r2SCAN predicts that orthorhombic TiNbRu2Co2 [Imm2] has a lattice constant a of 4.773 Å, a lattice constant b of 4.979 Å, a lattice constant c of 6.923 Å, a density of 9.302 g/cm³, a mean distance to the nearest neighbour of 2.535 Å and a shortest distance from Ti to its first shell of neighbours of 2.778 Å.

PET-OMat-S (machine-learned potential) gives orthorhombic CsHg2GaTe4 [I222] (remark: without LO-TO splitting) a highest zone-center phonon of 195 cm⁻¹.

As measured, C25H20BrNO3 (P1) at ambient pressure has a volume of 10.47 Å³/atom (123 K, diffraction). r2SCAN+D3(BJ) gives triclinic C25H20BrNO3 [P1] (at 1.5 gigapascals) (remark: doubtful: the cell isn't fully relaxed) a volume of 9.3 Å³ per atom.

r2SCAN gives tetragonal Mg4SSe2Te [I-42m] a density of 3.203 g/cm³, a mean distance to the nearest neighbour of 2.532 Å, a lattice constant a of 6.007 Å, a lattice constant c of 11.92 Å and a mean distance from the Mg site to its 4 nearest neighbours of 2.599 Å.

PBEsol gives monoclinic GaAl3N2As2 [Cm] (biaxially strained by -1.5% in the (010) plane, cell otherwise fixed) a density of states within about 0.2 eV of the Fermi level of 0.024 states/eV per atom, an energy relative to the unstrained cell of 4.734 meV/atom and a mean in-plane stress, positive in tension of -3.289 GPa.

SCAN+rVV10 gives Mn4PtPdNi2 [Cmmm] (at 10 GPa) a magnetic moment of 2.02 μB per atom.

PBEsol gives monoclinic V5Pt [C2/m] (remark: without LO-TO splitting) a highest zone-center phonon of 343 cm⁻¹.

HSE06 gives GaHfZr2N4 [P2/m] (remark: without LO-TO splitting) a highest zone-center phonon of 598 cm⁻¹.

r2SCAN-L predicts that trigonal Hf2Ta2S5Se3 [P3m1] (remark: doubtful: it includes the strain energy of another functional's geometry) has a formation energy of -1.32 eV per atom.

HSE12 predicts that orthorhombic Cr2OTeCl2 [Pmmn] (at 1 gigapascals) has a computed band gap of 0.00 eV.

TASK predicts that trigonal MgZn3Se2Te2 [P3m1] has a hole mass (harmonic mean over directions) of 0.402 m_e.

r2SCAN predicts that triclinic V9O17 [P-1] (biaxially strained by +1.5% in the (001) plane) has a magnetic moment of 0.42 μB per atom.

MS2 predicts that orthorhombic GeSc2S4 [Fmmm] has a density of states within about 0.4 eV of the Fermi level of 0.204 states/eV per atom.

GW (G₀W₀@r2SCAN) gives rhombohedral MgSc2SnO6 [R3] a computed band gap of 5.90 eV.

r2SCAN+D3(BJ) predicts that phenanthrene (C14H10) (at 1 gigapascals) has a hole mass (harmonic mean over directions) of 1.818 m_e.

rev-vdW-DF2 gives a 2D sheet of C3NH5Br (remark: doubtful) a hole mass (harmonic mean over directions) of 3.207 m_e.